Computed values

Formula & Space group & Case & Functional & Remark & Result & measured \\
\hline
Pb₂Sn₄S₃Se₃ & P2/m & - & MACE-MPA-0 (machine-learned potential) & without LO-TO splitting & highest optical phonon frequency at Γ 203 cm⁻¹ & - \\
MnWO₄ & P2/c & +4.5% biaxial strain in the (100) plane & DFT (PBE) & - & largest local magnetic moment (spin contribution) 4.466 μB & unstrained MnWO4 (wolframite, monoclinic P2/c): ordered moment = 4.5 μB (for Mn, 9 K, neutron diffraction) \\
ScV₃As₅ & P6̄2m & - & DFT (PBE) & - & magnetization M 0.30 μB/atom & - \\
Ta₂WC₃ & P3̄m1 & - & PET-OMat-S (machine-learned potential) & - & V/N 11.0 Å³ per atom & - \\
AuBiZr2O6 & P4/mmm & at 6 GPa & PBE0 & - & calculated direct gap E_g,dir 2.167 eV & - \\
Mo3Ru5 & Pmm2 & -3% biaxial strain in the (001) plane & PET-OMat-S (machine-learned potential) & - & strain energy 37.79 meV/atom; average in-plane normal stress (+ tensile, − compressive) -14.67 GPa & - \\
Ba₂LiOsO₆ & Fm3̄m & +1.5% biaxial strain in the (111) plane, other dimensions held & DFT (PBEsol) & doubtful: the smearing may have much effect on the result & largest local magnetic moment (spin contribution) 0.000 μB & - \\
Sc3In2GaN6 & C2/m & - & DFT (PBE) & - & calculated band-gap energy 0.62 eV & - \\
ScAlN₂ & P4/mmm & -0.8% biaxial strain in the (100) plane & AM05 & - & calculated band-gap energy 0.52 eV & - \\
MnH₂O₂ & P3̄m1 & on the lattice of MgH2O2 & r2SCAN+rVV10 & - & magnetization M 1.00 μB/atom & - \\
Hf₂S₃Se & - & 2D sheet, +3% uniaxial strain in its plane, at right angles to a shortest lattice vector, other dimensions held & PET-OMat-S+D3(BJ) (machine-learned potential) & - & lowest zone-center optical phonon frequency (negative if imaginary) 48.12 cm⁻¹ & - \\
TiSnF₈ & - & 2D sheet, -1% biaxial strain in its plane & DFT (PBE) & - & strain energy 2.499 meV/atom; average in-plane stress (tensile positive) -1.145 N/m & - \\
Zr₂Ti₂VN₅ & R3m & - & DFT (PBEsol) & - & formation enthalpy -1.75 eV/atom & - \\
K2CoVF8 & Cmme & - & PBE+U & - & largest local magnetic moment (spin contribution) 2.770 μB & - \\
AuInSSe & P3m1 & - & DFT-LDA & - & formation enthalpy -0.25 eV/atom & - \\
K₂AuMnF₆ & Fm3̄m & on the lattice of K2AgMnF6 & LAK & - & density of states within about 0.2 eV of the Fermi energy 0.131 states/eV per atom; spin polarization near the Fermi level 100 %; largest local magnetic moment (spin contribution) 3.962 μB & - \\
Pb₂TiSnO₆ & Pmm2 & - & vdW-DF-cx & - & hole effective mass (harmonic mean over directions) 0.617 m_0 & - \\
LaAl₂B & P6₂22 & - & DFT (PBE) & - & V/N 18.8 Å³ per atom & - \\
CoAg2Cu & Pmm2 & -3% biaxial strain in the (001) plane & DFT (PBEsol) & - & a-axis length 2.581 Å; lattice constant b 4.303 Å; lattice constant c 4.921 Å; mass density 10.28 g cm⁻³; average nearest-neighbor distance 2.581 Å; shortest bond length from Co to its first coordination sphere 2.581 Å & - \\
Ca₃AsSb & Pmm2 & +2% biaxial strain in the (001) plane & DFT (PBE) & - & V/N 37.7 Å³ per atom & - \\
TaNb₃As₂P₂ & Cm & -0.8% uniaxial strain along [100] & DFT (PBE) & - & a-axis length 11.99 Å; lattice constant b 3.386 Å; lattice constant c 6.876 Å; mass density 8.332 g cm⁻³; average nearest-neighbor distance 2.560 Å; shortest bond length from Nb to its first coordination sphere 2.531 Å & - \\
HfTiS4 & P-3m1 & +2.4% uniaxial strain along [0001], other dimensions held & PBE+D3(BJ) & doubtful: the gap is so narrow that the bands may be inverted & effective mass of electrons 0.67 m_0 & - \\
Li₄MoO₄ & I4/m & - & PET-OMat-S (machine-learned potential) & - & Hill-averaged shear modulus G_H 33.84 GPa; modulus of elasticity (Hill average) 88.11 GPa; c11 122.1 GPa; c12 65.19 GPa; c13 53.67 GPa; c33 90.15 GPa & - \\
TiF2Cl2 & Cmmm & - & CHGNet 0.3.0+D3(BJ) (machine-learned potential) & - & V/N 23.1 Å³ per atom & - \\
SbI₃ & - & 2D sheet & PBE+D3(BJ) & - & ionisation energy 6.03 eV & - \\
Ag2Al3 & P-3m1 & - & PET-OMat-S (machine-learned potential) & without LO-TO splitting & highest optical phonon frequency at Γ 271 cm⁻¹ & - \\
TaMoSeTe₃ & - & 2D sheet, +1% uniaxial strain in its plane, at right angles to a shortest lattice vector & DFT (PBEsol) & - & density of states within about 0.2 eV of the Fermi energy 0.810 states/eV per atom; strain energy 0.758 meV/atom; 2D uniaxial stress σ (positive in tension) 0.737 N/m & - \\
HgPbSeTe & R3m & - & PBE0 & doubtful: the step to a band edge, which was taken from another method's bands, may not hold here & calculated band-gap energy 1.31 eV & - \\
GeBiSbSe₄ & - & 2D sheet & DFT (PBEsol) & - & formation enthalpy -0.25 eV/atom & - \\
Ni3Si & Pm-3m & +2.4% biaxial strain in the (111) plane & PET-OMat-S (machine-learned potential) & - & strain energy 16.23 meV/atom; average in-plane normal stress (+ tensile, − compressive) 9.396 GPa & - \\
C11b MoGe₂ & - & - & PW91 & - & density of states within about 0.2 eV of the Fermi energy 0.257 states/eV per atom; Fermi velocity averaged over the Fermi surface 3.808 10⁵ m/s & - \\
Ba₃ZrHf₂O₉ & Cmmm & - & MACE-MPA-0+D3(BJ) (machine-learned potential) & - & Hill-averaged shear modulus G_H 96.86 GPa; modulus of elasticity (Hill average) 242.3 GPa; Hill-averaged Poisson ratio 0.251; longitudinal sound velocity v_l (polycrystalline) 6.231 km s⁻¹; v_t (polycrystal) 3.593 km s⁻¹; elastic-constant Debye temperature T_D 483.6 K & - \\